{"compound": "Ru₅Pt", "space_group": "P-62m, #189", "system": "neutral vacancy on the Ru sublattice (next to 2 Pt and 10 Ru), 36-atom cell", "method": "r2SCAN", "density of states within about 0.4 eV of the Fermi level [states/eV per atom]": 0.919}
{"compound": "RhPtCu₂", "space_group": "P4/mmm, #123", "system": "neutral vacancy on the Cu sublattice, 32-atom cell", "method": "HSE12s", "density of states within about 0.4 eV of the Fermi level [states/eV per atom]": 0.841}
{"compound": "Mo3PbO8", "space_group": "Immm", "method": "r2SCAN", "density of states within about 0.4 eV of the Fermi level [states/eV per atom]": 0.271, "spin polarisation near the Fermi level [%]": 80.83, "largest spin moment on one atom [μB]": 1.511}
{"compound": "ordered ScAs₀.₂₅Sb₀.₇₅", "space_group": "Cmmm, #65", "system": "Sn on the Sb site (site 2 of 2), 1 in 12", "method": "r²SCAN+D3(BJ)", "density of states within about 0.4 eV of the Fermi level [states/eV per atom]": 0.194}
{"compound": "Co3Zn2Ge2", "space_group": "R-3m", "system": "Rh substituting for Co (11-fold site), 1 in 12", "method": "MS-PBEl", "density of states within about 0.4 eV of the Fermi level [states/eV per atom]": 0.596}
{"compound": "ordered Ta₂Ge₀.₅Si₀.₅", "space_group": "P4/mcc, #124", "method": "r2SCAN", "density of states within about 0.4 eV of the Fermi level [states/eV per atom]": 0.547}
{"compound": "SrRh₆SiAs₃", "space_group": "P-6m2, #187", "system": "neutral interstitial Rh, 33-atom cell", "method": "r²SCAN+SOC", "density of states within about 0.4 eV of the Fermi level [states/eV per atom]": 0.413}
{"compound": "FePt₂Sn₄", "space_group": "P-1, #2", "system": "Ru on the Fe site, 1 in 4", "method": "PBEsol", "density of states within about 0.4 eV of the Fermi level [states/eV per atom]": 0.511, "spin polarisation near the Fermi level [%]": -12.14, "net spin moment of the cell [μB]": 1.95, "largest spin moment on one atom [μB]": 2.330}
{"compound": "Hf4NbCN4", "space_group": "R3m", "system": "neutral Hf vacancy (site 1 of 4), 30-atom cell", "method": "HSE06", "density of states within about 0.4 eV of the Fermi level [states/eV per atom]": 0.192}
{"compound": "BaIn₄Ge₂", "space_group": "P4₂/mnm, #136", "system": "Sn on the Ge site, 1 in 8", "method": "HSE12", "density of states within about 0.4 eV of the Fermi level [states/eV per atom]": 0.397}
{"compound": "PdNi₅PtGe₄", "space_group": "P3m1, #156", "system": "In on the Ge site (8-fold site), 1 in 12", "method": "r2SCAN", "density of states within about 0.4 eV of the Fermi level [states/eV per atom]": 0.521}
{"compound": "Mg₂Ga", "space_group": "R32, #155", "system": "neutral vacancy on the Mg sublattice (next to 4 Ga and 8 Mg), 24-atom cell", "method": "LDA", "density of states within about 0.4 eV of the Fermi level [states/eV per atom]": 0.363}
{"compound": "Ti2MnF9", "space_group": "P-3m1", "system": "O substituting for F (next to 1 Mn and 1 Ti), 1 in 27", "method": "PBEsol", "density of states within about 0.4 eV of the Fermi level [states/eV per atom]": 0.382, "spin polarisation near the Fermi level [%]": 60.82, "net spin moment of the cell [μB]": 17, "largest spin moment on one atom [μB]": 4.272}
{"compound": "L12 Fe₃Ge", "method": "r2SCAN", "density of states within about 0.4 eV of the Fermi level [states/eV per atom]": 0.452, "spin polarisation near the Fermi level [%]": -5.41, "largest spin moment on one atom [μB]": 2.745, "measured": "ordered moment 2.2 μB (for Fe, magnetization and Mossbauer spectroscopy)"}
{"compound": "Ti₃Co₄Al", "space_group": "P4/mmm, #123", "system": "Sn on the Al site, 1 in 4", "method": "PBEsol", "density of states within about 0.4 eV of the Fermi level [states/eV per atom]": 0.884, "spin polarisation near the Fermi level [%]": 16.78, "net spin moment of the cell [μB]": 10.95, "largest spin moment on one atom [μB]": 0.775}
{"compound": "Sr₂CuAgZn", "space_group": "Cm, #8", "method": "HSE06", "density of states within about 0.4 eV of the Fermi level [states/eV per atom]": 0.456, "shear modulus (Hill average) [GPa]": 14.50, "Young's modulus (Hill average) [GPa]": 37.21, "energy of mixing from Sr2Cu2Zn and Sr2Ag2Zn in the Immm structure [meV/atom]": 7.207, "Poisson's ratio (Hill average)": 0.283, "longitudinal speed of sound in a polycrystal [km/s]": 3.072}
{"compound": "ordered Ta₀.₅Nb₀.₅W₃", "space_group": "P4/mmm, #123", "system": "neutral Nb-on-Ta antisite defect, 32-atom cell", "method": "r²SCAN+rVV10", "density of states within about 0.4 eV of the Fermi level [states/eV per atom]": 0.386}
{"compound": "HfW₂Fe₉", "space_group": "R-3m, #166", "method": "r2SCAN", "density of states within about 0.4 eV of the Fermi level [states/eV per atom]": 0.666, "spin polarisation near the Fermi level [%]": 7.59, "largest spin moment on one atom [μB]": 2.577}
{"compound": "infinite-layer SrCuO₂", "space_group": "P4/mmm, #123", "system": "H on the O site, 1 in 16", "method": "HSE06", "density of states within about 0.4 eV of the Fermi level [states/eV per atom]": 0.132}
{"compound": "Pt₅Ni₃Ge₇Si", "space_group": "Pm, #6", "system": "As on the Ge site (site 7 of 7), 1 in 21", "method": "rev-vdW-DF2", "density of states within about 0.4 eV of the Fermi level [states/eV per atom]": 0.332}
{"compound": "Y2AgNi3Ge4", "space_group": "C222", "method": "PBEsol", "density of states within about 0.4 eV of the Fermi level [states/eV per atom]": 0.478}
{"compound": "TiMo₃S₆Te₂", "space_group": "P1, #1", "method": "r2SCAN", "density of states within about 0.4 eV of the Fermi level [states/eV per atom]": 0.348}
{"compound": "V₃C₂Si", "space_group": "P6₃/mmc, #194", "system": "neutral vacancy on the C sublattice, 48-atom cell", "method": "r2SCAN", "density of states within about 0.4 eV of the Fermi level [states/eV per atom]": 0.630}
{"compound": "GeSi₃C₃Sn", "space_group": "P3m1, #156", "system": "P on the Si site (site 2 of 6), 5.56% P", "method": "PBEsol", "density of states within about 0.4 eV of the Fermi level [states/eV per atom]": 0.197}
{"compound": "CaTi2O4", "space_group": "Cmcm", "system": "Li substituting for Ti, 1 in 12", "method": "PBEsol", "density of states within about 0.4 eV of the Fermi level [states/eV per atom]": 0.370}
{"compound": "MgY₂Rh₃", "space_group": "P-3m1, #164", "method": "r²SCAN+SOC", "density of states within about 0.4 eV of the Fermi level [states/eV per atom]": 0.338}
{"compound": "WMoRu₅Ag", "space_group": "Amm2, #38", "method": "PBEsol", "density of states within about 0.4 eV of the Fermi level [states/eV per atom]": 0.765}
{"compound": "La₃ScSn₁₂", "space_group": "P4/mmm, #123", "system": "neutral vacancy on the Sn sublattice (site 5 of 5), 32-atom cell", "method": "PBEsol", "density of states within about 0.4 eV of the Fermi level [states/eV per atom]": 0.562}
{"compound": "WPt₆Ni", "space_group": "P4/mmm, #123", "system": "Al on the Pt site (next to 8 Pt and 4 W), 1 in 24", "method": "r2SCAN", "density of states within about 0.4 eV of the Fermi level [states/eV per atom]": 0.723, "spin polarisation near the Fermi level [%]": -27.37, "net spin moment of the cell [μB]": 5.128, "largest spin moment on one atom [μB]": 0.987}
{"compound": "HfTa₂Nb₂C₅", "space_group": "C2/m, #12", "system": "neutral interstitial C, 30-atom cell", "method": "r²SCAN+SOC", "density of states within about 0.4 eV of the Fermi level [states/eV per atom]": 0.286}
{"compound": "Mg₁₅Sc", "space_group": "P-6m2, #187", "system": "neutral H interstitial, 48-atom cell", "method": "SCAN+rVV10", "density of states within about 0.4 eV of the Fermi level [states/eV per atom]": 0.460}
{"compound": "Co₂NiAgAl₄", "space_group": "Cmmm, #65", "method": "HSE06", "density of states within about 0.4 eV of the Fermi level [states/eV per atom]": 0.304}